DFT results

[HSE06 hybrid DFT] Ti6P2O in C2/m: calculated band gap = 0.00 eV
[MACE-MPA-0 (machine-learned potential)] Co3Pt2PdNi2 in Pmmm, -1.2% uniaxial strain along [001]: energy relative to the unstrained cell = 1.087 meV/atom, uniaxial stress, positive in tension = -2.217 GPa
[BEEF-vdW] AgP2VS6 in #13: density of states within about 0.4 eV of the Fermi level = 0.261 states/eV per atom, spin polarisation near the Fermi level = 67.84 %, largest spin moment on one atom = 1.807 μB
[HSE06 hybrid DFT] TlSbP2S6 in #4: calculated smallest direct gap = 3.076 eV [experimental value: band gap = 2.34 eV (powder, diffuse reflectance)]
[DFT (PBEsol)] Rb3KCu2P2 in Pm: formation energy = -0.29 eV per atom
[WC] ScAl6BAs8 in #156: calculated band gap = 0.26 eV
[DFT (PBEsol)] WHf3S4Se4 in #9: density of states within about 0.4 eV of the Fermi level = 0.415 states/eV per atom, energy relative to the R3m order = 8.679 meV/atom
[DFT (PBEsol)] Li2CeN2 in P-3m1: formation energy = -1.06 eV per atom
[DFT (PBEsol)] InAlAsSb in #11: volume = 23.5 Å³ per atom
[BEEF-vdW] CuTlSe2 in P-4m2: elastic constant C44 = 22.01 GPa, Poisson's ratio (Hill average) = 0.334, longitudinal speed of sound in a polycrystal = 3.104 km/s, transverse speed of sound in a polycrystal = 1.550 km/s, elastic Debye temperature = 171.3 K
[PET-OMat-S (machine-learned potential)] MoMnAs in #131: volume = 15.3 Å³ per atom
[MACE-MPA-0 (machine-learned potential)] InGa6As7 in R3m: volume = 24.5 Å³ per atom
[r2SCAN meta-GGA] CoCu in #164, at a pressure of 10 GPa: net magnetic moment = 0.88 μB per atom
[optPBE-vdW] Ni3CoPt4 in #12: density of states within about 0.2 eV of the Fermi level = 1.284 states/eV per atom, spin polarisation near the Fermi level = -46.19 %, largest spin moment on one atom = 1.879 μB
[rVV10] InSn3 in #122 (remark: doubtful: it includes the strain energy of another functional's geometry): formation energy = 0.05 eV per atom
[r2SCAN meta-GGA] CaPbHfNbO6 in #129: density = 7.626 g/cm³, mean distance to the nearest neighbour = 2.169 Å, lattice constant a = 5.733 Å, lattice constant c = 8.143 Å, mean distance from the Ca site to its 12 nearest neighbours = 2.817 Å